With r2SCAN meta-GGA, we obtain for EuGe2-type BaSi2 an electronic DOS in a window of about ±0.4 eV centered on the Fermi energy of 0.289 states/eV per atom.

With r2SCAN meta-GGA, we obtain for tetragonal Zn2BeMnO4 in I-42m a m_e* of 0.27 m_e.

Calculations on tetragonal GaAl2InSb4 in I-4 with PET-OMAD-S+D3(BJ) (machine-learned potential) yield a ΔH_f of -0.02 eV atom⁻¹.

Calculations on triclinic Zn2HgBeMg2Te3S3 in P1 with PET-OMAD-S (machine-learned potential) yield a volume of 24.4 Å³ per atom.

With r2SCAN meta-GGA, we obtain for rhombohedral Sn2AsI in R-3m an electronic DOS in a window of about ±0.2 eV centered on the Fermi energy of 0.092 states/eV per atom.

Calculations on PtAg3 in Pm-3m (+1% uniaxial strain along [001]) with r2SCAN meta-GGA yield a density ρ of 12.93 g/cm^3, a mean nearest-neighbour (NN) spacing of 2.853 angstrom, a distance from platinum to the closest atom in its first coordination shell of 2.853 angstrom, a longest center-to-vertex distance in the Pt coordination polyhedron of 2.873 angstrom and an average strain perpendicular to the loading direction of -0.398 %.

Calculations on tetragonal Ga3CuP2Se2 in P-4m2 (on the lattice of CuAl3P2Se2) with LAK yield a theoretical E_gap of 1.21 eV.

With DFT (PBEsol), we obtain for orthorhombic SnPd a ΔH_f of -0.58 eV atom⁻¹.

With M06-SX, we obtain for B3 BeS (+2% uniaxial strain along [001], other dimensions held) a theoretical E_gap of 4.13 eV. In experiments on unstrained BeS (F-43m), the band gap is 5.5 eV.

Calculations on hexagonal TiAs in P-6m2 with HSE06 hybrid DFT yield a total magnetic moment per atom of 0.46 μB/atom.

Calculations on tetragonal GaNiLa in P4/nmm with HSE06 hybrid DFT yield a theoretical E_gap of 0.00 eV.

With r2SCAN meta-GGA, we obtain for tetragonal PdSrTe in I4_1md a volume of 27.3 Å³ per atom.

Calculations on Na2CdTe2 in P3m1 with r2SCAN meta-GGA yield a ΔH_f of -0.88 eV atom⁻¹.

Calculations on orthorhombic In4P3Sb in Pmm2 with r2SCAN meta-GGA yield a volume of 27.9 Å³ per atom.

With DFT (PBEsol), we obtain for triclinic Ge3Se4O2 in P1 a volume of 22.5 Å³ per atom.

Calculations on Nb3W in Pm-3n with PET-OMat-S (machine-learned potential) yield a volume of 18.1 Å³ per atom.

With r2SCAN+D3(BJ), we obtain for trigonal WNbSSe3 in P3m1 (+0.8% biaxial strain in the (0001) plane) a lattice strain Δd/d_0 of the (0001) planes of -0.253 %.

Calculations on WCu2Ag in P4/mmm with DFT-LDA yield an electronic DOS in a window of about ±0.2 eV centered on the Fermi energy of 0.565 states/eV per atom and a ⟨v_F⟩ of 4.781 10⁵ m/s.

Calculations on triclinic ZnSiO3 in P-1 with BEEF-vdW yield a ΔH_f of -2.14 eV atom⁻¹. Experiment gives ZnSiO3 (phase not stated) a formation enthalpy of -294.6 kcal/mol (298 K).

With DFT-LDA, we obtain for tetragonal Ir2LaSiAs in I4mm an electronic DOS in a window of about ±0.2 eV centered on the Fermi energy of 0.400 states/eV per atom.

Calculations on rhombohedral In6Au2AgNi3 in R-3 with BEEF-vdW yield an electronic DOS in a window of about ±0.4 eV centered on the Fermi energy of 0.496 states/eV per atom and an excess enthalpy over a mechanical mixture of P-3m1 NiAuIn2 and P-3m1 NiAgIn2 of 1.209 meV/atom.

Calculations on monoclinic AlGaInYSb4 in Pm with r2SCAN+D3(BJ) yield a hole conductivity effective mass (directional harmonic mean) of 0.719 m_e.

With r2SCAN meta-GGA, we obtain for orthorhombic W2YLaN6 in Amm2 a theoretical E_gap of 1.53 eV.

Calculations on FeAl in Imma (at 4 GPa) with AM05 yield an electronic DOS in a window of about ±0.2 eV centered on the Fermi energy of 0.910 states/eV per atom, a ⟨v_F⟩ of 2.491 10⁵ m/s, a spin polarisation of the electronic states near the Fermi level of -14.61 % and a largest atomic spin magnetic moment of 1.549 Bohr magnetons. Experiment gives FeAl (Pm-3m) at ambient pressure an ordered moment of 0 μB (for Fe).